First-principles data

At the rev-vdW-DF2 level, hexagonal BN (+0.8% [112̄0] uniaxial strain) shows an atomic volume of 9.0 Å³ per atom. When unstrained BN (P63/mmc) is measured, the volume is 9.04 Å³/atom (diffraction).